Calculated properties

Crystal	Space group	Case	measured	Functional	Remark	Result
Be1 Se1	P4/nmm, tetragonal	ε_[100] = -0.5%, uniaxial	Be1 Se1 (F-43m): highest zone-centre phonon 501 cm⁻¹ (film, Raman scattering)	GFN1-xTB (tight binding)	without LO-TO splitting	highest phonon wavenumber at q = 0 (without LO–TO splitting) 505 cm⁻¹
Hg2 Mg2 S1 Se3	P3m1, trigonal	-2% (10-10) biaxial strain	-	r2SCAN+rVV10	-	calculated bandgap energy 0.4 eV